DFT results

compound; symmetry; functional; remark; volume per atom [Å³ per atom]; expt.
AlFe; Pm-3m; DFT-PBE; -; 11.9; volume = 12.32 Å³/atom (diffraction)
orthorhombic TaMo; Cmmm, No. 65; PET-MAD-S 1.6 (machine-learned potential); -; 16.8; -
Zn3CdTeSe3; R3m; PET-OMAD-S (machine-learned potential); -; 25.1; -
ScBS2O; Cc; MACE-MPA-0 (machine-learned potential); -; 15.0; -
CdI2-type MgI2; P-3m1; PBE+D3(BJ); -; 33.5; volume = 34.18 Å³/atom (150 K, diffraction)
rhombohedral Bi; R-3m; DFT-PBE; -; 36.8; volume = 35.38 Å³/atom (diffraction)
monoclinic Fe6CoPtPd2Ni2; Cm, No. 8; PET-OMat-S (machine-learned potential); -; 12.6; -
PtNiAl3; P3m1; r²SCAN+rVV10; -; 14.7; -
TiB; Pnma; PET-OMat-S (machine-learned potential); -; 10.7; volume = 10.67 Å³/atom (diffraction)
MgZn3O4; Amm2; DFT-PBEsol; -; 12.4; -
S; C2; MACE-MPA-0+D3(BJ) (machine-learned potential); doubtful: it relaxed to a cell whose proportions differ from the given one's by over 8%; 27.0; S (Fddd): volume = 25.52 Å³/atom (diffraction)
thiospinel ZnCo2S4; -; DFT-PBE; -; 16.0; -
zinc blende ZnTe; -; PET-OMAD-S (machine-learned potential); -; 28.0; volume = 28.22 Å³/atom (diffraction)
fcc Cu; -; DFT-PBE; -; 12.0; volume = 11.79 Å³/atom (293 K, diffraction)
monoclinic In3GaPAs2Sb; Pm, No. 6; MACE-MPA-0 (machine-learned potential); -; 28.9; -
Tl6TaNbSe8; P-43m; DFT-PBE; -; 32.7; -
AsPI6; R3; r²SCAN+D3(BJ); -; 39.5; -
PbSe; Cmcm; rev-vdW-DF2; -; 28.7; PbSe (Fm-3m): volume = 28.45 Å³/atom (120 K, diffraction)
orthorhombic Cd2SnO4; Pbam, No. 55; DFT-PBEsol; -; 12.6; volume = 12.51 Å³/atom (diffraction)
tetragonal YScN2; P4/mmm, No. 123; PET-OMat-S (machine-learned potential); -; 13.2; -
D03 FeCo3; -; PET-OMat-S (machine-learned potential); -; 11.2; -
monoclinic Sn3SiO8; C2, No. 5; DFT-PBE; -; 17.8; -
orthorhombic Cd3SeS2; Cmc2_1, No. 36; Stillinger-Weber (force field); -; 25.8; -
monoclinic Y2Sc2HfZrO10; Cm, No. 8; DFT-r2SCAN; -; 14.5; -
rock salt MgSe; Fm-3m, No. 225; DFT-PBE; -; 20.8; -
cubic Cd3ZnSe4; P-43m, No. 215; SevenNet-0 (machine-learned potential); -; 28.3; -
antiferrodistortive SrTiO3; -; DFT-r2SCAN; -; 12.0; volume = 11.84 Å³/atom (diffraction)
tetragonal Ba2SnTiO6; P4/mmm, No. 123; MACE-MPA-0 (machine-learned potential); -; 13.8; -
delta′-NbN; -; DFT-r2SCAN; -; 10.8; volume = 10.55 Å³/atom (diffraction)
tetragonal Rb2KTaO8; I-42m, No. 121; DFT-PBEsol; -; 16.0; -
Al2Ti; Fm-3m; MACE-MPA-0 (machine-learned potential); -; 19.2; Al2Ti (Cmmm): volume = 16.09 Å³/atom (diffraction)
polar orthorhombic ZrO2; -; SevenNet-0+D3(BJ) (machine-learned potential); -; 11.6; volume = 11.28 Å³/atom (diffraction)